Al1 Ga2 La1 N4 (space group P3121, No. 152) by r2SCAN => density 5.88 g/cm3, formation energy with respect to competing phases 96 meV atom⁻¹, cohesive energy of the solid 5.08 eV per atom
NaPrP2S6 (space group P21/c) by self-consistent phonons (a learned potential corrected by r2SCAN, on DFT's structure as the potential relaxed it when warm) => SCPH phonon free energy at 300 K using a machine-learned potential corrected to r2SCAN 0.7 meV atom⁻¹, SCPH atomic volume at 300 K using an r2SCAN-corrected potential 23.31 Å³/atom, σ^A (300 K, SCPH, r²SCAN-corrected ML potential) 0.2 [lab value: volume 22.27 Å³/atom (298 K, diffraction)]
TiTaRu4AlSi (space group R3m) by HSE06 => net magnetic moment μ 0.00 Bohr magnetons per atom
B6 C6 Li1 Mg1 Na2 (space group R3, No. 146) by r2SCAN => heat of formation -0.18 eV per atom